Calculated properties

formula & symmetry & measured & functional & volume [Å³/atom] \\
\hline
ordered Cs₀.₇₅Na₀.₂₅Si & #63 & - & r2SCAN & 35.0 \\
intermetallic Ca₅Ni₃ & #140 & - & r2SCAN & 24.6 \\
HfZrAl4 & F-43m & - & r2SCAN & 17.3 \\
C₂₁H₁₅FO & #5 & - & r²SCAN+rVV10 & 9.6 \\
PdCu2Zn4 & I4/mmm & - & r2SCAN & 14.3 \\
NiSO₄ & #11 & NiSO4 (Cmcm): volume = 10.68 Å³/atom (diffraction) & r²SCAN+U+rVV10 & 11.4 \\
RbLiB2Br8 & R-3 & - & r²SCAN+rVV10 & 26.5 \\
ordered Hf₀.₈Zr₀.₂Ru & #123 & - & r2SCAN & 16.9 \\
strontium silver nitride (Sr₆Ag₂N) & #14 & - & r2SCAN & 35.2 \\
magnesium manganese indium bromide (MgMnIn₂Br₆) & #2 & - & r²SCAN+U+rVV10 & 28.7 \\
MnV(PO4)2 & P21/m & - & r²SCAN+U & 11.8 \\
monoclinic MgB₁₂C₂ & - & - & r2SCAN & 7.4 \\
barium aluminum silicide (Ba₅Al₅Si) & #187 & - & r2SCAN & 31.4 \\
Pa2ICl8 & C2/m & - & r²SCAN+rVV10 & 35.1 \\
MgPdZn & Cmcm & - & r2SCAN & 15.2 \\
Mn2Co2Ni2InGa & P-4m2 & - & r2SCAN & 12.7 \\
intermetallic Sc₆AgIn₅ & #65 & - & r2SCAN & 21.9 \\
intermetallic Ni₁₅Al₄Sn & #123 & - & r2SCAN & 11.3 \\
cesium selenide (Cs₂Se₃) & #36 & volume = 37.86 Å³/atom (diffraction) & r²SCAN+rVV10 & 37.0 \\
potassium bismuth uranium oxide (K₂BiUO₆) & #83 & - & r2SCAN & 15.7 \\
La₆Mg₂ON & #225 & - & r²SCAN+rVV10 & 27.0 \\
Ag5MnBr12 & C2/m & - & r²SCAN+rVV10 & 26.6 \\
Rb2Cr2TiTe6 & C2/m & - & r²SCAN+rVV10 & 32.4 \\
rubidium copper tantalum selenide (RbCu₂TaSe₄) & #40 & volume = 26.66 Å³/atom (diffraction) & r²SCAN+rVV10 & 26.0 \\